DFT results

When MgCoNi3O8 [R-3m, no. 166] (under biaxial strain of +3% in the (11-20) plane) is calculated with HISS, the volume is 10.4 Å³ per atom. In the lab, TlGaTe2 (I4/mcm) shows a volume of 30.48 Å³/atom (diffraction). We ran PET-MAD-S 1.6 (machine-learned potential) on TlGaTe2 [Ama2, no. 40] and found that its volume is 41.1 Å³ per atom. We ran DFT (r2SCAN) on ZrPt3Ge2Si2 [Pm, no. 6] and found that its volume is 16.8 Å³ per atom. Experiment gives Cr3Ir (Pm-3n) a volume of 12.71 Å³/atom (diffraction). When Cr3Ir [Pm-3m, no. 221] is calculated with DFT-LDA, the volume is 11.8 Å³ per atom.